{"formula": "cubic perovskite O3PbSn", "sg": "Pm-3m", "xc": "PET-OMAD-S (machine-learned potential)", "polycrystalline longitudinal sound velocity [km s⁻¹]": 5.358, "transverse acoustic velocity vT in polycrystalline form [km s⁻¹]": 2.966, "θD^el [K]": 412.9}
{"formula": "CSi3O8", "sg": "Cmmm", "xc": "PBEsol", "ρ [g/cm3]": 4.139, "average nearest-neighbor distance ⟨dNN⟩ [Å]": 1.688, "unit-cell edge length a [Å]": 5.879, "b-axis length [Å]": 5.910, "lattice constant c [Å]": 5.179, "average C-site bond length (6 nearest neighbors) [Å]": 1.682}
{"formula": "orthorhombic ordered Ta0.25Nb0.75C", "sg": "Pmm2", "case": "ε_biax = +3.6% in the (100) plane, all other strains zero", "xc": "PBEsol", "electronic DOS in a window of about ±0.4 eV centered on the Fermi energy [states/eV per atom]": 0.243, "strain energy [meV/atom]": 66.42, "⟨σ∥⟩ (tension positive) [GPa]": 24.07}
{"formula": "orthorhombic MoSb2", "sg": "Pnnm", "case": "ε_biax = +1.6% in the (001) plane, all other strains zero", "xc": "PBEsol", "electronic DOS in a window of about ±0.2 eV centered on the Fermi energy [states/eV per atom]": 0.919, "strain energy [meV/atom]": 9.011, "⟨σ∥⟩ (tension positive) [GPa]": 4.020}
{"formula": "monoclinic PtS4Zr", "sg": "P2/m", "case": "uniaxial [001] strain of +1%", "xc": "MACE-MPA-0+D3(BJ) (machine-learned potential)", "strain energy [meV/atom]": 0.473, "uniaxial stress σ (positive in tension) [GPa]": 0.731}
{"formula": "Mo2ReS5Se", "case": "2D slab, +1% uniaxial strain along the shortest lattice vector", "xc": "PBEsol", "unit-cell edge length a [Å]": 3.175, "b-axis length [Å]": 16.63, "average nearest-neighbor distance ⟨dNN⟩ [Å]": 2.385, "out-of-plane distance between the outermost atoms [Å]": 3.226, "minimum distance from Re to its nearest neighbors [Å]": 2.345, "longest Re–neighbour distance in the first coordination sphere [Å]": 2.523}
{"formula": "orthorhombic ordered WS0.5Se1.5", "sg": "Pmm2", "xc": "optB88-vdW", "E − E(Pmn21 ordering) [meV/atom]": 0.835}
{"formula": "trigonal ordered Mg0.125Zn0.875S", "sg": "P3m1", "case": "+3% biaxial strain parallel to (0001)", "xc": "PBE", "cell volume per atom [Å³ per atom]": 21}
{"formula": "elpasolite Cs2LiYCl6", "sg": "Fm-3m", "case": "-1% biaxial strain in the (110) plane", "xc": "PBE", "calculated lowest direct bandgap [eV]": 4.921, "observed": "unstrained Cs2LiYCl6 (Fm-3m): band gap 7.5 eV (estimate from optical spectroscopy)"}
{"formula": "rhombohedral Ga2In2PSb3", "sg": "R3m", "case": "+2% biaxial strain parallel to (0001)", "xc": "PBE", "out-of-plane strain ε⊥ for the (0001) orientation [%]": -1.034}
{"formula": "trigonal InN3ScY", "sg": "P3m1", "xc": "HSE06", "calculated energy gap [eV]": 2.0}
{"formula": "rhombohedral Al3N7Sc4", "sg": "R-3m", "case": "R-3m ordered phase, 43% dissimilar pairs", "xc": "PBEsol", "formation enthalpy [eV/atom]": -1.7}
{"formula": "SrCoTeO2", "sg": "P4/mmm", "xc": "PBEsol", "remark": "doubtful: it includes the strain energy of another functional's geometry", "formation enthalpy [eV/atom]": -0.7}
{"formula": "BiNbO4", "sg": "I-4m2", "case": "at 10 GPa", "xc": "SevenNet-l3i5 (machine-learned potential)", "cell volume per atom [Å³ per atom]": 15, "observed": "BiNbO4 (P-1) at ambient pressure: volume 13.55 Å³/atom (diffraction)"}
{"formula": "hexagonal HfN2Ta", "sg": "P-6m2", "case": "pressurized to 4 GPa", "xc": "PBEsol", "volume change [%]": -1.206}
{"formula": "tetragonal SiTi", "sg": "I-4m2", "xc": "PBEsol", "cell volume per atom [Å³ per atom]": 15}
{"formula": "rhombohedral N2NbZr", "sg": "R-3m", "xc": "PET-MAD-S 1.6 (machine-learned potential)", "E − E(P4/mmm ordering) [meV/atom]": -22.40}
{"formula": "tetragonal ordered CoGa0.5Al0.5", "sg": "P4/mmm", "xc": "PBEsol", "electronic DOS in a window of about ±0.2 eV centered on the Fermi energy [states/eV per atom]": 0.520, "average band velocity magnitude at EF [10⁵ m/s]": 2.596}
{"formula": "monoclinic Hf2NbO8W", "sg": "Cm", "xc": "r²SCAN", "remark": "doubtful", "formation enthalpy [eV/atom]": -3.0}
{"formula": "cubic LaS6Ti2Y", "sg": "Fm-3m", "xc": "RPBE", "formation enthalpy [eV/atom]": -1.3}
{"formula": "trigonal MgO3Zn2", "sg": "P3m1", "xc": "PBE", "cell volume per atom [Å³ per atom]": 12}
{"formula": "monoclinic NiSi4Ti2W", "sg": "Pm", "case": "+2.4% biaxial strain parallel to (001)", "xc": "PET-OMat-S (machine-learned potential)", "strain energy [meV/atom]": 7.900, "⟨σ∥⟩ (tension positive) [GPa]": 3.272}
{"formula": "rhombohedral PbSeTe4Zn4", "sg": "R3m", "xc": "LDA", "remark": "doubtful: the gap is so narrow that the bands may be inverted", "hole conductivity effective mass (directional harmonic mean) [m0]": 0.313}
{"formula": "hexagonal BiNi2Sn", "sg": "P-6m2", "case": "pressurized to 16 GPa", "xc": "PBEsol", "cell volume per atom [Å³ per atom]": 16}
{"formula": "SiO2", "sg": "P6222", "xc": "r2SCAN+D3(BJ)", "calculated lowest direct bandgap [eV]": 6.502, "observed": "SiO2 (P42/mnm): optical gap 8.75 eV (single crystal, 290 K, optical absorption threshold)"}
{"formula": "K2PbSnCl6", "sg": "P4/mmm", "xc": "PBE", "ρ [g/cm3]": 2.850, "average nearest-neighbor distance ⟨dNN⟩ [Å]": 3.030, "unit-cell edge length a [Å]": 5.639, "lattice constant c [Å]": 11.30, "average Cl-site bond length (2 nearest neighbors) [Å]": 2.821}
{"formula": "monoclinic PdS4Zr", "sg": "P2/m", "xc": "r2SCAN+rVV10", "bulk elastic modulus [GPa]": 38}
{"formula": "hexagonal ordered In0.5Al0.5As", "sg": "P-6m2", "xc": "TPSS", "average band velocity magnitude at EF [10⁵ m/s]": 3.953}
{"formula": "tetragonal CoNi3Pt2Si6", "sg": "P4mm", "case": "-0.5% biaxial strain parallel to (001)", "xc": "PBEsol", "unit-cell edge length a [Å]": 3.212, "lattice constant c [Å]": 14.33, "ρ [g/cm3]": 8.916, "average nearest-neighbor distance ⟨dNN⟩ [Å]": 2.329, "minimum distance from Si to its nearest neighbors [Å]": 2.238, "longest Si–neighbour distance in the first coordination sphere [Å]": 2.802}
{"formula": "AlB3P4", "sg": "P-43m", "case": "+1% uniaxial strain along [111]", "xc": "GFN1-xTB (tight binding)", "cell volume per atom [Å³ per atom]": 14}
{"formula": "orthorhombic Cr2MgO4", "sg": "Cmc2_1", "case": "uniaxial [001] strain of +1%, laterally clamped", "xc": "PBE", "electron effective mass m* [m0]": 2.03}
{"formula": "Hf2TiCrN4", "sg": "P2/m", "case": "+3% biaxial strain in the (100) plane", "xc": "PBE", "longest Hf–neighbour distance in the first coordination sphere [Å]": 2.249, "out-of-plane strain ε⊥ for the (100) orientation [%]": -2.011}